DFT results

1. Pb5Sb (R32): LDA theoretical band gap 0.00 eV
2. Ti3SnS8 (P-3m1), 2D form, 1 monolayer: r²SCAN+rVV10 formation energy from the elements -1.20 eV atom⁻¹
3. ordered Hf0.5Zr0.5SSe (P3m1), Br replacing Se (next to 3 Hf), substituted fraction x = 1/8: HSEsol theoretical width of the largest electronic gap close to E_F 0.765 eV, theoretical gap between the highest occupied and lowest unoccupied levels 0.000 eV
4. CSi2 (Imma), (110) facet, t_film = 5.1 Å: PBE electronic DOS in a window of about ±0.2 eV centered on the Fermi energy 0.114 states/eV per atom
5. ZrTa2Si9C12 (P31m): SevenNet-l3i5 (machine-learned potential) formation energy from the elements -0.13 eV atom⁻¹
6. ordered Cd0.4Hg0.2Zn0.4S (R3m), (11-20) facet, t_film = 8.0 Å: r2SCAN IP 6.24 eV
7. In2Ga3N5 (Cm), neutral N vacancy (site 2 of 5), 30-atom cell: PBEsol (remark: doubtful: it relaxed to a cell whose proportions differ from the given one's by over 8%) total spin moment m_s of the cell 0.875 μ_B, largest atomic spin magnetic moment 0.061 μ_B
8. marcasite iron ditelluride, (001) facet, t_film = 5.8 Å: vdW-DF-cx (remark: doubtful: it includes the strain energy of another functional's geometry) surface energy σ 1.34 J m-2
9. ordered Mg0.5Hg0.5Se0.5Te0.5 (R3m), (11-20) facet, t_film = 6.7 Å: HSE06@PBE theoretical lowest direct band-gap energy E_dir 2.150 eV
10. In4Ga2P3Sb2As (Cm): PBEsol average volume per atom 26.7 A^3/atom
11. In5P2As3 (R3m), (11-20) surface, 6.5 Å film: rev-vdW-DF2 IP 5.18 eV
12. HgSnCO (R3m), (11-20) facet, t_film = 10.9 Å: r2SCAN electron affinity 4.94 eV
13. ordered MoS1.5Te0.5 (Cm), 2D form, 2 ML: HSE06@PBE (remark: doubtful) electron affinity 5.01 eV
14. hexagonal cadmium sulphide, (10-10) facet, t_film = 10.9 Å: PBE0@PBE theoretical lowest direct band-gap energy E_dir 2.983 eV [experimental value: bulk CdS (P63mc): band gap = 2.42 eV (bulk)]
15. Y3Sc2GaN6 (P3m1), neutral Sc-on-Y antisite defect (site 3 of 3), 36-atom cell, μ_i = μ_i(pure element): PBE (remark: doubtful: it includes the strain energy of another functional's geometry) formation enthalpy -0.56 eV
16. ordered CuGa0.5Al0.5O2 (P-3m1): PBEsol formation energy from the elements -1.77 eV atom⁻¹
17. VTi3Si4 (Pmmm), Hf replacing Ti (site 3 of 3), substituted fraction x = 1/12: PBEsol unit cell dimension a 3.533 Å, length of lattice vector b 4.200 Å, cell length c 7.512 Å, average distance from the dopant site to its 12 nearest neighbors 2.788 Å, relative change in mean atomic volume 1.345 %
18. ordered Na0.25Li1.75O (P-43m): PBE static dielectric constant κ 9.4
19. RuPt (Pmn21), (100) facet, t_film = 5.4 Å: r2SCAN nearest-neighbor distance averaged over all atoms 2.535 Å, geometric slab thickness excluding atomic radii 4.035 Å, shortest interatomic contact 2.427 Å
20. TiCuAl (P3m1), neutral Ti monovacancy, 27-atom cell, μ_i = μ_i(pure element): PBE formation enthalpy 1.77 eV
21. tetradymite-type Sb2SeTe2, As replacing Te, substituted fraction x = 1/14: PET-OMat-S (machine-learned potential) (remark: doubtful: it includes the strain energy of another functional's geometry) substitution energy E_sub 0.46 eV
22. TaAsP (C2/m): r2SCAN electronic DOS in a window of about ±0.4 eV centered on the Fermi energy 0.115 states/eV per atom
23. Pt2CdIn3Zn2 (I4mm): PET-MAD-S 1.6 (machine-learned potential) average volume per atom 18.2 A^3/atom
24. ordered Ge0.75Si0.25 (P63mc), P replacing Si, substituted fraction x = 1/8: PBEsol unit cell dimension a 3.970 Å, cell length c 12.98 Å, average distance from the dopant site to its 4 nearest neighbors 2.434 Å, relative change in mean atomic volume 0.037 %
25. bcc thallium, (111) facet, t_film = 12.6 Å: PBEsol WF 3.69 eV [experimental value: Tl (β, Im-3m): work function = 3.78 eV (polycrystal, 533 K, photoemission)]
26. orthorhombic ruthenium diboride, (100) facet, t_film = 5.7 Å: optB88-vdW WF 5.27 eV
27. Ga3SbAs2 (P3m1), (11-20) facet, t_film = 8.4 Å: PBE electron affinity 3.91 eV
28. antimony triselenide (Pnma), 2D form, 1 monolayer: PET-OMat-S+D3(BJ) (machine-learned potential) cleavage energy 0.53 J m-2
29. D023 zirconium trialuminide (I4/mmm): r2SCAN unit cell dimension a 4.002 Å, cell length c 17.18 Å, density 4.156 g/cc, nearest-neighbor distance averaged over all atoms 2.831 Å, average distance between Zr and its 12 nearest neighbours 2.902 Å [experimental value: a = 3.998, c = 17.28 Å (diffraction), density = 4.1 g/cm³ (tetragonal)]
30. Y2AlSnSi2 (C2/m), (010) facet, t_film = 6.2 Å: PBEsol surface energy σ 1.07 J m-2
31. Ta3AsP2 (Cm): MACE-MPA-0 (machine-learned potential) formation energy from the elements -0.75 eV atom⁻¹
32. PdNiBi2 (P-3m1): PBEsol theoretical band gap 0.00 eV